Simulation summary

Compound & Space group & Case & measured & Method & V/N [A^3/atom] \\
\hline
Bi2FeO6Pb & R3, no. 146 & ordered, space group R3, 100% unlike pairs & - & DFT-PBEsol & 14 \\
ordered Ge0.8Sn0.2Se0.4Te0.6 & R-3m, no. 166 & - & - & optPBE-vdW & 27 \\
trigonal BaSi2 & - & - & volume 25.20 Å³/atom (diffraction) & DFT-PBEsol & 24 \\
Ta6MoW4Co & Imm2 & - & - & EAM (force field) & 17 \\